huanzalaite (MgWO₄), +1% biaxial strain in the (001) plane
functional: HSE
volume: 11.1 Å³ per atom
observed: unstrained MgWO4 (P2/c): volume = 10.98 Å³/atom (diffraction)